PBE gives neutral aluminum on the arsenic site in In2AlP2As (space group P3m1) (calculated in a cell of 24 atoms) an avg. 1NN radial relaxation around the defect (+ outward, − inward) of 0.030 angstrom and a maximum host-atom displacement of 0.098 angstrom.
MACE-MPA-0 (machine-learned potential) gives the (010) surface of AgCuGeSe3 (space group Cm) (8.2 Å slab) an E_surf of 0.24 J/m².
HSE06 predicts that the (11-20) surface of zinc germanium nitride (space group P3m1) (9.6 Å slab) has a computed lowest direct band-gap energy E_dir of 1.085 eV. Measurements on bulk ZnGeN2 (Pna21) find a band gap of 3.2 eV.
PBE predicts that a nitrogen-for-carbon substitution (next to 3 Nb and 1 Si) in NbSiC2 (space group R3m) (sublattice concentration 1/14) has a cell parameter a of 3.198 angstrom, a cell parameter along the c axis of 16.69 angstrom, an average bond length at the dopant site (4 nearest neighbors) of 2.004 angstrom and a volumetric strain based on volume per atom of -0.619 %.
MACE-MPA-0 (machine-learned potential) predicts that neutral interstitial hydrogen in iron(III) sulfide (space group R-3c) (Fe-rich case, periodic cell with 30 atoms) has a formation energy E_f of 0.64 eV.
PBEsol predicts that a nickel-for-cobalt substitution in CoAl7 (space group P-1) (sublattice concentration 1/4) has a ΔE_sub of -0.18 eV.
PET-OMAD-S (machine-learned potential) predicts that Ga2Al2PSb3 (space group P-4m2) has an average volume per atom of 26.5 Å³/atom.
PBE gives Ga2Al2SbAs3 (space group Fmm2) a heat of formation of -0.34 eV per atom.
PBEsol predicts that cubic antiperovskite Sr3PbO has an average volume per atom of 26.9 Å³/atom. Experimentally, it has a volume of 27.32 Å³/atom (diffraction).
PBEsol gives YScAlInN4 (space group Pmm2) an effective mass of electrons of 0.70 m0.
rev-vdW-DF2 gives an isolated sheet of Ga4TeSeS2 (space group Cm) (1 ML) an effective mass of electrons of 0.19 m0.
PBE+D3(BJ) predicts that a sheet of Sb2STe2 (space group R3m) (2 layers) has a cleaving energy of 0.54 J/m².